Simulation summary

We ran DFT (PBE) on Mn4CoNi3Ge4 (Pm) and found that its total magnetic moment per atom is 1.02 μB per atom.

We ran PBE+U on GdLaRh2Hg4 (Cmcm, no. 63) and found that its unit-cell parameter a is 3.949 Å, its cell parameter along the b axis is 17.76 Å and its c-axis length is 10.59 Å.

When Bi-V is calculated with DFT (PBE), the electronic density of states near the Fermi level (within about 0.2 eV) is 0.644 states/eV per atom.

When Na2ZnSi2O6 (Fdd2, no. 43) (+2.25% uniaxial strain along [010]) is calculated with DFT (PBE), the unit-cell parameter a is 7.187 Å, the cell parameter along the b axis is 22.14 Å, the c-axis length is 7.466 Å, the crystallographic density D_x is 2.946 g/cm^3, the mean nearest-neighbour distance is 1.788 Å and the shortest Zn–X distance (X in the first shell) is 1.964 Å. Experimentally, Na2ZnSi2O6 (Fdd2) has a = 7.12, b = 21.503, c = 7.4 Å (diffraction, on the paper's own axes). Experimentally, unstrained Na2ZnSi2O6 (zinc chkalovite, Fdd2) has a density of 3.1 g/cm³.